Calculated properties

We ran DFT (PBEsol) on SnGe2SiO8 [P-4] and found that its lowest ω<sub>opt</sub>(Γ) (< 0 if imaginary) is 30.41 cm-1, its relative permittivity ε<sub>r</sub> (electronic contribution, averaged over directions) is 2.755, its direction-averaged n(0) is 1.660 and its n<sub>e</sub> − n<sub>o</sub> is 0.040. When In2SbGaAlAs5 [Cm] (+4.5% uniaxial strain along [001], other dimensions held) is calculated with hybrid DFT (HSE06), the calculated VBM–CBM gap is 0.63 eV. We ran mBJ on CsOsF6 [R-3m] and found that its net spin moment is 0.38 μB/atom. When hexagonal Zr<sub>2</sub>N<sub>2</sub>Te [#194] (ε<sub>biax</sub> = +2% in the (0001) plane, all other strains zero) is calculated with r²SCAN+rVV10, the electronic density of states near the Fermi level (within about 0.2 eV) is 0.085 states/eV per atom, the ΔE vs. the undeformed cell is 14.11 meV atom⁻¹ and the average of the two in-plane principal stresses (tension taken as positive) is 6.433 GPa. When tetragonal Ru<sub>2</sub>Ge<sub>3</sub> (under biaxial strain of -1.5% in the (001) plane) is calculated with DFT (r2SCAN), the relative change in the (001) interplanar spacing is 1.347 %. When hexagonal iron(II) sulfide [#194] is calculated with HSEsol (remark: doubtful), the calculated minimum direct energy gap is 0.654 eV. Experiment gives FeS (P-62c) a band gap of 0.1 eV (p-type). When hexagonal SrPt<sub>2</sub>Ga<sub>3</sub> [#191] is calculated with mBEEF, the volume per atom is 18.6 Å³/atom. When PbCd3Se4 [Cm] is calculated with hybrid DFT (HSE06), the enthalpy of formation is -0.65 eV/atom. When orthorhombic Ca<sub>2</sub>ZnNi<sub>2</sub> [#71] (under biaxial strain of -0.8% in the (100) plane) is calculated with SevenNet-l3i5 (machine-learned potential), the lowest ω<sub>opt</sub>(Γ) (< 0 if imaginary) is 102.3 cm-1. When kotulskite (PdTe) [P63/mmc] (+2.4% biaxial strain in the (10-10) plane, other dimensions held) is calculated with DFT (PBEsol), the lowest ω<sub>opt</sub>(Γ) (< 0 if imaginary) is 63.72 cm-1, the total EPC strength λ is 0.739 and the mean free path l<sub>e</sub> of conduction electrons at 300 K is 4.491 nm. Experiment gives unstrained PdTe (P63/mmc) an electron–phonon coupling constant of 0.7 (polycrystal, by McMillan's formula, McMillan formula from Tc and a Debye temperature of 200 K). When orthorhombic PtRh<sub>2</sub>Zn [#65] is calculated with hybrid DFT (HSE06), the electronic density of states near the Fermi level (within about 0.2 eV) is 0.539 states/eV per atom and the average Fermi velocity is 6.558 10⁵ m/s. When hexagonal SrSn<sub>5</sub> [#191] is calculated with hybrid DFT (HSE06) (remark: without LO-TO splitting), the highest-frequency Γ mode without LO–TO splitting is 141 cm-1.